Simulation summary

| Compound | Space group | Case | Functional | Result | measured |
|---|---|---|---|---|---|
| Sn2ZnCdO6 | No. 146 | ordered R3 structure with 54% unlike-atom pairs | MACE-MPA-0 (machine-learned potential) | modulus of rigidity (Hill average) 49.14 GPa; aggregate Young's modulus Y (VRH) 129.6 GPa; single-crystal elastic constant C11 239.4 GPa; single-crystal elastic constant C12 121.7 GPa; single-crystal elastic constant C13 70.63 GPa; single-crystal elastic constant C33 136.1 GPa | - |
| Al3P2As | No. 156 | - | GFN1-xTB (tight binding) | modulus of rigidity (Hill average) 34.44 GPa; aggregate Young's modulus Y (VRH) 88.65 GPa; single-crystal elastic constant C11 123.4 GPa; single-crystal elastic constant C12 46.51 GPa; single-crystal elastic constant C13 38.38 GPa; single-crystal elastic constant C33 131.3 GPa | - |
| NbC | P63/mmc | on the lattice of NbN | PET-OMAD-S (machine-learned potential) | modulus of rigidity (Hill average) 169.7 GPa; aggregate Young's modulus Y (VRH) 438.4 GPa; single-crystal elastic constant C11 631.8 GPa; single-crystal elastic constant C12 254.8 GPa; single-crystal elastic constant C13 186.2 GPa; single-crystal elastic constant C33 644.9 GPa | unstrained NbC (Fm-3m): shear modulus = 198 GPa (room-temperature experiment of Brown et al. 1966), Young's modulus = 455 GPa (nanoindentation) |
| cubic BaZrO3 | Pm-3m | - | PBE | modulus of rigidity (Hill average) 92.64 GPa; aggregate Young's modulus Y (VRH) 230.3 GPa; single-crystal elastic constant C11 290.6 GPa; single-crystal elastic constant C12 78.85 GPa; single-crystal elastic constant C44 84.74 GPa | shear modulus = 97.2 GPa (polycrystal, 96% dense, 298 K), Young's modulus = 240.5 GPa (polycrystal, 96% dense, 298 K) |